DFT results

Crystal, Space group, System, Theory, Result, lab value
tetragonal BaMgSe₄Zr, P4/nbm, +2.4% equibiaxial strain in (001), PBEsol, "energy relative to the unstrained cell 5.580 meV/atom; mean in-plane stress, positive in tension 1.153 GPa", -
In3GaP3Sb, R3m, -3% uniaxial strain along [1-100], HSE06, volume 26.1 Å³ per atom, -
rhombohedral titanium diselenide, R3̄m, -, HSE06, calculated band gap 0.00 eV, "TiSe2 (1T, normal (undistorted) phase, P-3m1): band gap 0.08 eV (single crystal, ARPES)"
orthorhombic OTi₂Zr, Cmmm, -, OFR2, formation energy -1.52 eV per atom, -